First-principles data

## CsHgNO3Cl2 (P6_3/mmc, hexagonal), under biaxial strain of +1% in the (10-10) plane
HSE12s results
calculated band gap: 5.28 eV
experimental value: unstrained CsHgNO3Cl2 (P63/mmc): band gap 3.1 eV

## strontium peroxide (SrO2) (Pnma, orthorhombic), under biaxial strain of +0.8% in the (001) plane
DFT (PBEsol) results
calculated band gap: 2.58 eV

## NiRu3Co2 (Amm2, orthorhombic)
PBEsol+DMFT results
calculated band gap: 0.00 eV

## Na2AgRhCl6 (Fm-3m, cubic)
r2SCAN meta-GGA results
calculated band gap: 1.05 eV

## CdIn4P4S (R3m, rhombohedral), under biaxial strain of +2% in the (0001) plane
HSE06 hybrid DFT results
calculated band gap: 1.21 eV

## Nb2MoReSe8 (P3m1, trigonal), biaxially strained by -3% in the (0001) plane, cell otherwise fixed
HSE06 hybrid DFT results
calculated band gap: 0.00 eV

## Pd4Ag5 (Immm, orthorhombic), under biaxial strain of -3% in the (100) plane
HSE06 hybrid DFT results
calculated band gap: 0.00 eV

## ordered Cd0.25Mg0.75O (R-3m, rhombohedral)
M06-SX results
calculated band gap: 4.30 eV

## Co4Ru5 (I4/mmm, tetragonal), -1% axial strain in the [110] direction
r2SCAN meta-GGA results
calculated band gap: 0.00 eV

## HfTiVTa2C5 (Pm, monoclinic), biaxially strained by +2.4% in the (001) plane, cell otherwise fixed
HSE06 hybrid DFT results
calculated band gap: 0.00 eV

## BaSrRhSi (R3m, rhombohedral)
DFT (PBEsol) results
calculated band gap: 0.00 eV

## Pb4SnS3Se2 (I4/mmm, tetragonal), biaxially strained by +3.6% in the (110) plane, cell otherwise fixed
LAK results
calculated band gap: 0.81 eV

## CsBrF2 (R-3m, rhombohedral), lattice parameters set to CsClF2 values
WC results
calculated band gap: 3.29 eV

## GdPd2Al3 (P6/mmm, hexagonal)
PBEsol+SOC results
calculated band gap: 0.00 eV

## GeSi2 (P-3m1, trigonal), under biaxial strain of -1.2% in the (0001) plane
HSE06 hybrid DFT results
calculated band gap: 0.71 eV

## Ti5Pt3Ni2Ge5 (C2, monoclinic), pressurized to 5 GPa
HSE12 results
calculated band gap: 1.20 eV

## dicobalt silicide (Co2Si) (Fm-3m, cubic)
HSE06 hybrid DFT results
calculated band gap: 0.00 eV
experimental value: Co2Si (Pnma): band gap 0 eV (metallic, no gap)

## Pd5Pt (P-62m), on the lattice of Pd5Ni
HSEsol results
calculated band gap: 0.00 eV

## Mn6GaGe (P4/mmm)
r²SCAN+rVV10 results
calculated band gap: 0.00 eV

## Ga5NAs3Sb (R3m, rhombohedral)
HSE06 hybrid DFT results
calculated band gap: 0.00 eV

## FeSnPb (Ima2, orthorhombic), AFM, alternating (110) planes
HISS results
calculated band gap: 0.00 eV

## LiRuSe3 (R-3, rhombohedral)
HSE06 hybrid DFT results
calculated band gap: 0.00 eV

## TiVO4 (Pmc2_1, orthorhombic), under biaxial strain of +1.5% in the (001) plane
MS2 results
remark: doubtful: so small a gap may close between the k-points
calculated band gap: 0.08 eV

## UCu2 (Cmcm, orthorhombic)
HSE06 hybrid DFT results
calculated band gap: 0.00 eV

## Y5O7 (C2/m, monoclinic), uniaxially strained by +4.5% along [010], zero transverse strain
HSE06 hybrid DFT results
calculated band gap: 0.00 eV

## CH4P2Te (P2_12_12, orthorhombic), pressurized to 0.5 GPa
rev-vdW-DF2 results
calculated band gap: 0.33 eV

## Fe3Sn (P6_3/mmc, hexagonal), under biaxial strain of -0.5% in the (10-10) plane
TM results
calculated band gap: 0.00 eV

## Sc4As2Se3 (C2/m), +3% uniaxial strain along [010]
MS2 results
calculated band gap: 0.52 eV

## cubic potassium manganese chloride, under biaxial strain of -2% in the (111) plane
evGW@r²SCAN results
calculated band gap: 7.11 eV

## ZnTaNi2 (P4/mmm, tetragonal)
HSE06 hybrid DFT results
calculated band gap: 0.00 eV

## Pt2Ni3Pb4 (P3m1), at 6 GPa
HSE06 hybrid DFT results
calculated band gap: 0.00 eV

## MnRh3O8 (R-3m, rhombohedral)
r²SCAN+rVV10 results
remark: doubtful
calculated band gap: 0.00 eV